DFT results

According to PBE+D3, EuZn2P2 (P-3m1, #164) has a lattice constant a of 4.024 Å and a lattice constant c of 6.742 Å. When it is measured, a = 4.085, c = 7.002 Å (trigonal anti-La2O3 (CaAl2Si2) type, single crystal, 213 K, single-crystal X-ray diffraction). At the r2SCANh level, triiron aluminide (Fe3Al) (Fm-3m, #225) shows a lattice constant a of 5.832 Å. When it is measured, a = 5.78 Å (face-centred cubic). At the optB88-vdW level, B33 ZrNi shows a lattice constant a of 3.307 Å, a lattice constant b of 9.964 Å and a lattice constant c of 4.048 Å. Experiment gives it a = 3.268, b = 9.937, c = 4.101 Å (diffraction, on the paper's own axes). At the optB86b-vdW level, rock-salt hafnium nitride shows a lattice constant a of 4.525 Å. In the lab, it shows a = 4.51 Å (cubic, powder). At the LDA level, terbium phosphate (TbPO4) (I41/amd, #141) shows a lattice constant a of 6.837 Å and a lattice constant c of 5.980 Å. When it is measured, a = 6.941, c = 6.07 Å (diffraction). According to OFR2, Tm2ZnS4 (Pnma) has a lattice constant a of 13.215 Å, a lattice constant b of 7.690 Å and a lattice constant c of 6.213 Å. In experiments on Tm2ZnS4 (Pnma), a = 13.308, b = 7.769, c = 6.285 Å (diffraction, on the paper's own axes). According to r2SCAN+D3, D0a NbNi3 has a lattice constant a of 4.194 Å, a lattice constant b of 5.037 Å and a lattice constant c of 4.490 Å. Measurements on it find a = 4.26, b = 5.116, c = 4.565 Å (diffraction, on the paper's own axes). At the OFR2 level, C15 CaAl2 (Fd-3m, #227) shows a lattice constant a of 7.942 Å. In the lab, CaAl2 (Fd-3m) shows a = 8.02 Å (C15 Laves). At the r2SCAN+D4 level, cesium nitrate (CsNO3) (P31, #144) shows a lattice constant a of 10.823 Å and a lattice constant c of 7.668 Å. As measured, it has a = 10.902, c = 7.74 Å (diffraction). At the PBE0 level, neodymium nitride (NdN) (Fm-3m, #225) shows a lattice constant a of 5.146 Å. In experiments on it, a = 5.15 Å (NaCl type). According to LAK, BaTiSi3O9 (P-6c2, #188) has a lattice constant a of 6.678 Å and a lattice constant c of 9.805 Å. Measurements on BaTiSi3O9 (P-6c2) find a = 6.6, c = 9.71 Å (benitoite). At the B3LYP level, CsBiGeS4 (P21/c, #14) shows a lattice constant a of 6.910 Å, a lattice constant b of 7.446 Å, a lattice constant c of 19.926 Å and a cell angle β of 112.55 degrees. According to r2SCAN+D3, Ag2Nb(S2)(P2S6) (Pnma) has a lattice constant a of 12.185 Å, a lattice constant b of 26.483 Å and a lattice constant c of 6.738 Å. As measured, Ag2Nb(S2)(P2S6) (Pnma) has a = 12.219, b = 26.372, c = 6.752 Å (diffraction, on the paper's own axes). At the AM05 level, pyrite-type ruthenium diselenide shows a lattice constant a of 5.910 Å. In experiments on it, a = 5.942 Å (powder, 300 K, synchrotron X-ray diffraction). According to PBEsol, Tl4CdI6 (P4/mnc, #128) has a lattice constant a of 9.001 Å and a lattice constant c of 9.605 Å. In experiments on it, a = 9.229, c = 9.605 Å (293 K, diffraction). At the r2SCAN level, rock-salt CaO (Fm-3m) shows a lattice constant a of 4.792 Å. Measurements on CaO (Fm-3m) find a = 4.811 Å (cubic, powder, phase in biochar gasified at 700 C, XRD Rietveld refinement).